Calculated properties

According to r²SCAN+U, rutile-type BeF₂ (space group #136) (ISPIN = 1) has an average volume per atom of 8 A^3/atom. Measurements on BeF2 (P6222) find a volume of 12.43 Å³/atom (diffraction). According to r²SCAN, triclinic LiMgF₃ (space group #2) has an average volume per atom of 10 A^3/atom. At the r²SCAN level, triclinic Cs₄LuSc₃O₈ (space group #1) shows an average volume per atom of 22 A^3/atom. According to r²SCAN+D4, AuAlS2 (space group R-3m) has an average volume per atom of 19 A^3/atom. At the r²SCAN level, rhombohedral SrPbS₂ (space group #166) shows an average volume per atom of 27 A^3/atom. According to HSE, monoclinic ZnSiSbAs (space group #9) has an average volume per atom of 24 A^3/atom. According to r²SCAN, orthorhombic Si₂ON₂ (space group #60) has an average volume per atom of 12 A^3/atom. In the lab, Si2ON2 (Cmc21) shows a volume of 11.76 Å³/atom (diffraction). According to r²SCAN, CuAl2-type Ta₂Ni has an average volume per atom of 15 A^3/atom. Experimentally, it has a volume of 15.55 Å³/atom (diffraction). At the r²SCAN level, rhombohedral RbCON (space group #167) shows an average volume per atom of 16 A^3/atom. According to r²SCAN+rVV10, orthorhombic SiHF (space group #62) has an average volume per atom of 14 A^3/atom. According to r²SCAN+rVV10, BaCrTe2 (space group Cmcm) has an average volume per atom of 36 A^3/atom. At the GGA-PBE level, TlAgTe2 (space group R-3m) shows an average volume per atom of 29 A^3/atom. Experimentally, TlAgTe2 (I-4m2) has a volume of 29.23 Å³/atom (diffraction). At the r²SCAN+rVV10 level, orthorhombic CsRbBr₄Cl₂ (space group #31) (ISPIN = 1) shows an average volume per atom of 35 A^3/atom. At the r²SCAN level, trigonal CsLiRe₂O₈ (space group #164) shows an average volume per atom of 19 A^3/atom. At the r²SCAN+rVV10 level, cubic BaF₂ (space group #225) shows an average volume per atom of 20 A^3/atom. Experiment gives it a volume of 19.86 Å³/atom (diffraction). At the HSE06+D3 level, orthorhombic ScHBrF (space group #36) shows an average volume per atom of 15 A^3/atom.